RbSrBi (space group P4/nmm) / HSE06 / calculated minimum vertical gap between the valence and conduction bands: 1.24 eV
RbVI3 (space group P6_3/mmc) / r2SCAN / volume: 39 Å³/atom [observed: RbVI3 (P63cm): volume 37.76 Å³/atom (diffraction)]
Y4Pt3 (space group I-43d) / PBE / volume: 24 Å³/atom
Na3LiRu2O6 (space group C2/m) / r2SCAN+rVV10 / formation enthalpy: -1.6 eV per atom